Simulation summary

formula & space group & case & method & volume [A^3/atom] & measured \\
\hline
NiAs-type niobium monosulfide & - & -1.5% [11$\bar{2}$0] uniaxial strain & r²SCAN+SOC & 15.5 & unstrained NbS (P63/mmc): volume = 15.42 Å³/atom (diffraction) \\
TiAuNiGa & F-43m & - & PET-OMat-S (machine-learned potential) & 15.0 & - \\
Hf$_2$O$_8$TiZr & Pm, no. 6 & +3% [001] uniaxial strain & PET-MAD-S 1.6 (machine-learned potential) & 19.3 & - \\
calcium metavanadate & C2/m, no. 12 & - & GGA-PBEsol & 14.5 & - \\
C$_{14}$H$_{16}$Ag$_2$N$_6$O$_8$ & P$\bar{1}$, no. 2 & at a pressure of 4 GPa & HSE06+D3(BJ) & 8.6 & C14H16Ag2N6O8 (P-1) at ambient pressure: volume = 10.18 Å³/atom (153 K, diffraction) \\
AgAlLaY & P4mm, no. 99 & - & r²SCAN & 25.6 & - \\
Cd4HgZnTe6 & P3m1 & +2% uniaxial strain along [0001] & HSE06 & 34.6 & - \\
AsB$_4$Mo$_{10}$P & I422, no. 97 & -2% [100] uniaxial strain & PET-OMAD-S (machine-learned potential) & 12.3 & - \\